DFT results

EAM (force field) gives the (100) surface plane of Al2Ni (space group C2/m) (18.9 Å film) a specific surface energy of 1.61 J m-2.
PET-OMAD-S (machine-learned potential) gives the (100) surface plane of Cu2Sb2Sr (space group P4/nmm) (9.0 Å film) a specific surface energy of 0.63 J m-2.
PBEsol+U gives Cl2F2MnZn (space group Cmmm) a magnetic moment per atom of 0.83 μB/atom.
PBE predicts that AlInN4Sc2 (space group C2/m) has an incompressibility of 198 GPa.
PBEsol gives I substituting for Se in a sheet of PtSe2 (1 in 24) an a-axis length of 3.706 Å, a thickness d from the bottommost to the topmost atom of 3.105 Å, an average nearest-neighbor distance at the 3-coordinate dopant site of 2.774 Å and a relative variation of the area per atom of 0.390 %.
optB86b-vdW predicts that the (0001) surface plane of BiRb3 (space group P63/mmc) (5.8 Å film) has an electron affinity of 2.23 eV.
PBE predicts that Cd substituting for Al in ZrAlB4 (space group Pmmm) (under +1% of biaxial strain in the (001) plane ({10-10} on the underlying hexagonal axes), 12.5% Cd) has an electronic density of states near the Fermi level (within about 0.4 eV) of 0.166 states/eV per atom.
PBE predicts that the (111) surface plane of Fe3Ge (space group Pm-3m) (8.3 Å film) has a vacuum work function of 4.65 eV.
PBEsol predicts that the (001) surface plane of NbO4Y (space group P2/c) (7.9 Å film) has a specific surface energy of 0.99 J m-2.
PBEsol gives the (110) surface plane of AgGaTe2 (space group I-42d) (6.7 Å film) a ⟨dNN⟩ of 2.608 Å, a slab thickness d between the centres of the outermost atoms of 5.237 Å and a shortest interatomic contact of 2.531 Å.
r2SCAN+D3(BJ) gives P substituting for S in MoSSe (space group P-6m2) (25% P) (remark: doubtful: the k-mesh, or the interpolation on it, may be too coarse) an average nearest-neighbor distance at the 3-coordinate dopant site of 2.414 Å.
PBEsol predicts that the (11-20) surface of MgZn3S4 (space group P3m1) (5.7 Å film) has an IP of 6.21 eV.
HSE06@PBE predicts that the (11-20) surface plane of AsGaInP (space group R3m) (12.4 Å film) has a calculated band gap Eg of 1.53 eV.
PBEsol predicts that the (001) surface plane of Al2CoNi (space group P21) (9.1 Å film) has an electronic density of states near the Fermi level (within about 0.2 eV) of 0.626 states/eV per atom.
PBEsol predicts that Sr2MgB2O6 (space group C2/m) has a volume per atom of 11.2 Å3/atom. Experimentally, it has a volume of 11.35 Å³/atom (113 K, diffraction).
LDA predicts that BaNbO6SrTi (space group Pmmm) (remark: doubtful: it includes the strain energy of another functional's geometry) has a mixing enthalpy with respect to P4/mmm Sr2TiNbO6 and P4/mmm Ba2TiNbO6 of 2.781 meV/atom.
PBE+D3(BJ) predicts that the (10-10) surface plane of wurtzite AsGa (13.8 Å film) (remark: doubtful: it includes the strain energy of another functional's geometry) has a specific surface energy of 0.73 J m-2. As measured, AsGa (zinc-blende, F-43m) has a surface energy of 0.86 J/m² ((110) face).
rVV10 predicts that a Nb dopant on a W site in MoO6W (space group Pm) (1 in 4) (remark: doubtful) has a substitution energy of 0.37 eV.
LAK predicts that Cd3HgPb2Se2Te4 (space group Cm) (remark: doubtful: it includes the strain energy of another functional's geometry) has a mixing enthalpy with respect to Cm PbCd2SeTe2 and Cm PbHg2SeTe2 of -1.646 meV/atom.
r2SCAN+D3(BJ) gives a 2D sheet of CdI2-type CoO2 (3 layers) a cleaving energy of 0.38 J m-2.
PET-OMAD-S (machine-learned potential) gives Ti3Ta3Al2C4 (space group P3m1) a Hill shear modulus of 115.7 GPa, an E_VRH of 282.4 GPa, a C11 of 320.2 GPa, a C12 of 87.14 GPa, a C13 of 105.2 GPa and a C33 of 280.3 GPa.
PET-MAD-S 1.6 (machine-learned potential) gives BGa2P2Sb (space group P1) a formation energy from the elements of -0.18 eV per atom.
SevenNet-l3i5 (machine-learned potential) gives C2SiSn (space group Cm) a formation energy from the elements of 0.33 eV per atom.
PBEsol gives GeSi3Sn2 (space group Imm2) an a-axis length of 4.118 Å, a length of lattice vector b of 4.133 Å, a c-axis length of 17.52 Å, a mass density of 4.391 g/cm³, a ⟨dNN⟩ of 2.495 Å and a shortest distance between non-H atoms of 2.413 Å.